Au₃Y₂Ca (P4/mmm) / DFT (PBEsol) (remark: without LO-TO splitting) / maximum zone-center phonon frequency (no LO-TO splitting): 187 cm-1
P₂Te₃ (C2/m) / DFT-LDA (remark: doubtful: the gap is so narrow that the bands may be inverted) / hole effective mass m_h* harmonically averaged over directions: 0.091 m0
SnCuLa (F4̄3m) / DFT-LDA / ΔE_f: -0.61 eV atom⁻¹
Rh3ZnGa2 (P4/mmm) / r2SCAN+SOC / volume per atom: 13.4 A^3/atom
Sn₂ZrSe₄Te₂ (P3m1) / r2SCAN+D3(BJ) / electronic density of states near the Fermi level (within about 0.2 eV): 0.137 states/eV per atom
PbSbO2Br (I4mm) / HSE06 hybrid DFT / computed lowest direct band-gap energy E_dir: 3.107 eV; vs measured: PbSbO2Br (alloy, I4/mmm): band gap = 2.67 eV (UV/Vis diffuse reflectance)
AuYO₂ (R3̄m) / MACE-MPA-0 (machine-learned potential) / compression modulus: 118 GPa
CaV2PdO8 (P-3) / r2SCAN+D3(BJ)-ATM (remark: doubtful) / hole effective mass m_h* harmonically averaged over directions: 4.867 m0
Al₂CuNi (P3m1) / r2SCAN meta-GGA / electronic density of states near the Fermi level (within about 0.2 eV): 0.395 states/eV per atom / average electron speed at the Fermi level: 5.791 10⁵ m/s / ħω_p (directional average): 6.148 eV / free-carrier plasma energy in the ab plane: 5.781 eV / c-axis Drude plasma frequency: 6.824 eV / bulk resistivity × MFP, directional mean: 10.02 10⁻¹⁶ Ω m²
Ga₂Li₂Se₃Te (C2) / EV93 / hole effective mass m_h* harmonically averaged over directions: 0.521 m0
CdNaRbO₂ (C2/m) / r2SCAN meta-GGA / maximum phonon frequency at Γ (simulation cell): 494.0 cm-1
ScZnIn2 (P4/mmm) / DFT (PBEsol) / C13: 47.76 GPa / C33: 133.1 GPa / C44: 50.23 GPa / ν_H: 0.243 / speed of sound (longitudinal, polycrystalline): 4.414 km s⁻¹ / transverse wave speed c_T in a polycrystalline solid: 2.573 km s⁻¹
Al₅P₃As₂ (Imm2), at a pressure of 4 GPa / TPSSh / computed lowest direct band-gap energy E_dir: 1.978 eV
ZnCu₂SiS₄ (Pc), uniaxial [100] strain of +2%, laterally clamped / DD-RSH-CAM / computed lowest direct band-gap energy E_dir: 3.568 eV; vs measured: unstrained ZnCu2SiS4 (wurtz-stannite, Pmn21): smallest direct gap = 3.48 eV (single crystal, E parallel to c, extrapolated to 0 K, piezoreflectance)
Ca₃AsF₃ (P2₁/m) / r2SCAN meta-GGA / lowest zone-center optical phonon frequency (negative if imaginary): -104.2 cm-1
Ag₄KCsRb₂S₄ (C2/m), -1% (100) biaxial strain / DFT (PBEsol) (remark: without LO-TO splitting) / maximum zone-center phonon frequency (no LO-TO splitting): 294 cm-1
Ge₄S₂SeTe (C2/m) / PET-OMat-S (machine-learned potential) / lowest zone-center optical phonon frequency (negative if imaginary): -119.0 cm-1
CaAgLaGa (F-43m) / DFT (PBEsol) (remark: without LO-TO splitting) / maximum zone-center phonon frequency (no LO-TO splitting): 171 cm-1
Ti4CO (P2/m) / r2SCAN meta-GGA / electronic density of states near the Fermi level (within about 0.2 eV): 0.822 states/eV per atom
B2 AlSc / DFT (PBEsol) / unit-cell edge length a: 3.346 Å / volumetric mass density: 3.188 g/cc / average distance from each atom to its closest neighbor: 2.898 Å / average distance between Sc and its 8 nearest neighbours: 2.898 Å; vs measured: a = 3.45 Å (CsCl type, 298 K)
NbGaO₄ (F4̄3m) / SCAN+rVV10 (remark: doubtful) / hole effective mass m_h* harmonically averaged over directions: 3.858 m0
3R-MoTe₂, at a pressure of 1.5 GPa / PBEsol on HSE06 bands + SOC / directionally averaged hole mobility at 300 K: 58.73 cm²/(V s) / 300 K ab-plane hole mobility μ_h: 73.78 cm²/(V s)
InAl3 (C2/m) / DFT (PBEsol) / volume per atom: 18.6 A^3/atom
CdAg₂O₄ (I4₁/a) / DFT (PBEsol) / shear modulus (VRH average): 43.44 GPa / modulus of elasticity (Hill average): 116.2 GPa / C11: 179.5 GPa / C12: 84.69 GPa / C13: 86.69 GPa
Zn₂CaP₂ (P3̄m1), -1.5% (0001) biaxial strain / DFT (PBEsol) / volume per atom: 18.1 A^3/atom; vs measured: unstrained Zn2CaP2 (P-3m1): volume = 19.31 Å³/atom (diffraction)
LaN (I4̄3m) / SOGGA / ΔE_f: -1.13 eV atom⁻¹; vs measured: LaN (Fm-3m): formation enthalpy = -301.7 kJ/mol, or -1.5633 eV/atom (298 K)
Pt₂Nb (I4/mmm) / PET-OMat-S (machine-learned potential) / lowest zone-center optical phonon frequency (negative if imaginary): 103.6 cm-1
Bi4SOSe2Cl4 (Cm), +4.5% uniaxial strain along [001] / DFT-LDA / computed VBM–CBM gap: 1.48 eV
SrNiSn3 (Fmm2) / HSE06 hybrid DFT / electronic density of states near the Fermi level (within about 0.4 eV): 0.300 states/eV per atom
Ti2Au3 (C2/m) / DFT (PBEsol) / lowest zone-center optical phonon frequency (negative if imaginary): 89.74 cm-1
Ga₂CuAuO₄ (P6̄m2), at a pressure of 16 GPa / HSE06 hybrid DFT / volume per atom: 10.6 A^3/atom
NaAg3HfS4 (P-43m), +3.38% shear strain between [001] and [110] / r2SCAN meta-GGA (remark: without LO-TO splitting) / maximum zone-center phonon frequency (no LO-TO splitting): 368 cm-1